Computed values

crystal  space group  lab value  theory  refractive index at long wavelengths  electronic permittivity  refractive index at 589 nm  birefringence at long wavelengths  birefringence at 589 nm  onset of direct absorption at 1 per μm [eV]
AsI3  R-3  refractive index = 2.59 (hexagonal, at 589 nm, in the basal plane, approximate), electronic permittivity = 3.9 (along c)  r2SCAN shifted to the HSE06 gap + SOC  2.82  7.93  3.31  0.150  0.265  2.65
KZnInP2  C2/m  -  r2SCAN+rVV10 shifted to the HSE06 gap  2.81  7.88  3.24  0.267  0.425  1.77